First-principles data

Fe$_{4}$CoRh (F$\bar{4}$3m) | DFT-PBEsol | cell volume per atom: 11.3 Å³ per atom
A15 Nb$_{3}$Ge | PBEsol+DMFT | largest long-lived d-shell local moment in the paramagnetic state: 0.150 μB | max. d-shell μ$_{inst}$: 1.729 μB | ratio of the quasiparticle effective mass to the band mass: 1.117
CuS$_{2}$O$_{7}$ (P$\bar{1}$), under an applied pressure of 9 GPa | GAM | largest single-site spin moment (m$_{max}$): 0.640 μB
CsCl-type FeRh | DFT-r2SCAN | bulk modulus B: 221 GPa
AgZnTe$_{2}$ (I$\bar{4}$2d), +3% strain along [110], no Poisson relaxation | DFT-HSE06 | theoretical band gap E$_{g}$: 0.00 eV
ordered GaTe$_{0.5}$Se$_{0.5}$ (P$\bar{6}$m2) | rev-vdW-DF2 (remark: without LO-TO splitting) | highest optical phonon frequency at Γ: 284 cm-1
Sr$_{2}$IrPtO$_{6}$ (P$\bar{3}$m1) | DFT-r2SCAN | ΔH$_{f}$: -1.64 eV atom⁻¹
BN (F$\bar{4}$3m), +1.2% shear deformation between [110] and [001] | DFT-HSE06 | strong optical absorption onset E$_{onset}$ at 10 μm⁻¹: 10.57 eV | reflectance at 589 nm: 11.53 % | refractive index n (λ = 589 nm): 2.028 | extinction coefficient k at 589 nm: 0.000 | refractive index n (λ = 193 nm): 2.192 | extinction coefficient k at 193 nm: 0.000; vs experiment: unstrained BN (zincblende, F-43m): refractive index = 2.117 (visible range)
RbKLiP (P21/m) | MVS | effective mass of electrons: 0.26 m_0
Ta$_{2}$Pd (I4/mcm), in the Ta$_{2}$Ni lattice | rVV10 | D(E) averaged from about 0.2 eV below to about 0.2 eV above E$_{F}$: 0.947 states/eV per atom
LaZnAl$_{2}$Si (I4mm) | PET-OMAD-S (machine-learned potential) | cell volume per atom: 18.7 Å³ per atom
CoNi$_{5}$ (P$\bar{6}$2m), +2% biaxial strain parallel to (0001) | CHGNet 0.3.0 (machine-learned potential) | cell volume per atom: 11.0 Å³ per atom
Ti$_{3}$Ir$_{2}$Cu (P$\bar{3}$m1) | MVS | D(E) averaged from about 0.2 eV below to about 0.2 eV above E$_{F}$: 0.551 states/eV per atom
Co (Fm-3m) | r2SCAN+SOC | D(E) averaged from about 0.2 eV below to about 0.2 eV above E$_{F}$: 0.656 states/eV per atom | largest single-site spin moment (m$_{max}$): 1.878 μB | maximum absolute m$_{orb}$ over all atomic sites: 0.070 μB | energy per atom referenced to the Pm$\bar{3}$n structure: -88.20 meV/atom; vs experiment: Co (cubic close-packed (fcc), nanocrystalline, Fm-3m): ordered moment = 1.8 μB (film, 21.6 nm, for Co, 300 K, SQUID magnetometry)
CoPtAs (F$\bar{4}$3m) | MS-B86bl | theoretical band gap E$_{g}$: 0.00 eV
Zr$_{2}$PdCu (P4/mmm), uniaxial strain ε = +2% along [110] | PET-OMAD-S (machine-learned potential) (remark: doubtful: it relaxed to a cell whose proportions differ from the given one's by over 8%) | energy relative to the unstrained structure: 1.610 meV/atom | uniaxial stress σ (positive in tension): 1.652 GPa
L12-ordered CoNi$_{3}$ | PET-OMat-S (machine-learned potential) (remark: doubtful: the cell is unstable against strain in DFT) | bulk modulus B: 190 GPa
ordered SrSn$_{0.75}$Si$_{0.25}$ (Pmm2) | DFT-r2SCAN | theoretical band gap E$_{g}$: 0.00 eV
HfTa$_{2}$SiC$_{4}$ (P3m1) | AM05 (remark: doubtful: it includes the strain energy of another functional's geometry) | ΔH$_{f}$: -0.01 eV atom⁻¹
BeMnS2 (I-42d) | PBEsol+DMFT | theoretical band gap E$_{g}$: 3.15 eV
Hf$_{2}$Co$_{3}$NiSi$_{4}$ (P$\bar{4}$m2) | DFT-PBEsol | unit-cell edge length a: 3.693 Å | cell length c: 9.560 Å | calculated density: 8.978 g/cm^3 | mean nearest-neighbour distance: 2.348 Å
Au$_{3}$Bi (Pmmn) | DFT-HSE06 | cell volume per atom: 20.8 Å³ per atom
NaAuC2 (P4/mmm), +2% biaxial strain in the (001) plane | SCAN+rVV10 | theoretical minimum direct band gap: 1.192 eV
DyCuNiGe$_{2}$ (I$\bar{4}$m2) | MACE-MPA-0 (machine-learned potential) | cell volume per atom: 16.5 Å³ per atom
ordered AlTe$_{0.5}$Se$_{0.5}$ (P6$_{3}$mc) | HSE06+D3 (remark: without LO-TO splitting) | highest optical phonon frequency at Γ: 453 cm-1
TiNbCd$_{8}$ (P4/m) | DFT-HSE06 | D(E) averaged from about 0.2 eV below to about 0.2 eV above E$_{F}$: 0.286 states/eV per atom | degree of spin polarisation around E$_{F}$: -37.44 % | largest single-site spin moment (m$_{max}$): 1.904 μB
NbPt3 (I4/mmm), -1.2% biaxial strain in the (001) plane | DFT-PBEsol | average v$_{F}$: 4.876 10⁵ m/s | energy relative to the unstrained structure: 5.632 meV/atom | average in-plane stress (tensile positive): -4.652 GPa
Ag (Im$\bar{3}$m), uniaxial strain ε = +3.6% along [001] | DFT-HSE06 | D(E) averaged from about 0.2 eV below to about 0.2 eV above E$_{F}$: 0.241 states/eV per atom | average v$_{F}$: 16.08 10⁵ m/s
CaNb2In4 (I4/mmm) | DFT-r2SCAN | ΔH$_{f}$: -0.24 eV atom⁻¹
Zr$_{3}$Se (Cmcm) | DFT-HSE06 | wavenumber of the lowest-lying optical phonon at the Brillouin zone centre (negative if imaginary): 90.09 cm-1
Zn$_{6}$SSe$_{2}$Te$_{3}$ (Amm2) | M06-SX | theoretical band gap E$_{g}$: 1.95 eV
IrNi$_{3}$Cu$_{4}$ (I4/mmm), under an applied pressure of 15 GPa | DFT-HSE06 | theoretical band gap E$_{g}$: 0.00 eV